Calculated properties

We ran r²SCAN on SrCaCu4As4 (space group P4mm) and found that its width of the hyperbolic range of photon energy is 0.50 eV, its chroma C* is 8, its lightness L* is 64, its redness a* is -1, its yellowness b* is -8 and its least plasma energy over polarisations is 2.50 eV. In experiments on ZnCN2 (I-42d), the volume is 13.16 Å³/atom (293 K, diffraction). When zinc carbodiimide (space group I-42d, tetragonal) is calculated with r2SCAN+rVV10, the volume is 12.8 Å³ per atom. We ran DFT-LDA on KAu2Zn3 (space group P6/mmm, hexagonal) and found that its volume is 18.9 Å³ per atom. When Nb3TeI7 (space group P3m1, trigonal) is calculated with r2SCAN+rVV10, the calculated least direct gap is 0.62 eV. We ran r²SCAN on Be2VO3F3 (space group P2_1, monoclinic) and found that its electronic permittivity is 2.69, its lowest optical vibration at Γ is 54 cm⁻¹ and its highest vibration at Γ, with the longitudinal shift is 1078 cm⁻¹. We ran HSE on Si17N21 (space group C2/m) and found that its band gap by HSE06 is 3.01 eV. When SrTa2Cl12 (space group I-42d, tetragonal) is calculated with HSE, the calculated least direct gap is 4.03 eV and the calculated band gap with spin-orbit coupling is 3.96 eV. When ordered Hf0.5Ti0.5O2 (space group P2_1/c, monoclinic) is calculated with r²SCAN, the magnetic moment is 0.00 μB per atom. When SnClF3 (space group I4mm, tetragonal) is calculated with HSE, the calculated band gap is 4.00 eV. We ran HSE on zinc-blende cobaltous oxide and found that its calculated least direct gap is 2.52 eV. When SrCaSi2P4 (space group I-4) is calculated with r²SCAN, the magnetic moment is 0.00 μB per atom. We ran r²SCAN on Hf2ON2 (space group Immm, orthorhombic) and found that its magnetic moment is 0.00 μB per atom. We ran r2SCAN+rVV10 on VO2F (space group Pnma) and found that its lowest optical vibration is 54 cm⁻¹ and its highest vibration at Γ, with the longitudinal shift is 1115 cm⁻¹. When Bi2O2BrCl3 (space group P2_1/m, monoclinic) is calculated with r2SCAN+rVV10, the field gradient Vzz at Br is 117.35 10²¹ V/m², the asymmetry η of the gradient at Br is 0.06, the quadrupole resonance frequency of ⁷⁹Br is 438.2 MHz and the quadrupole coupling of ⁷⁹Br is 875.9 MHz. We ran r2SCAN+rVV10 with independent particles and HSE06's gap, where absorption reaches 1 per μm on Ca4SbBr5 (space group C2/m, monoclinic) (remark: by direct transitions alone, 0.05 eV above the indirect gap) and found that its photon energy at which absorption reaches 1 per μm is 2.06 eV. When LuWSe2Br3 (space group P-3, trigonal) is calculated with r2SCAN+rVV10 with independent particles and HSE06's gap, where absorption reaches 1 per μm (remark: by direct transitions alone, 0.20 eV above the indirect gap), the photon energy at which absorption reaches 1 per μm is 1.82 eV.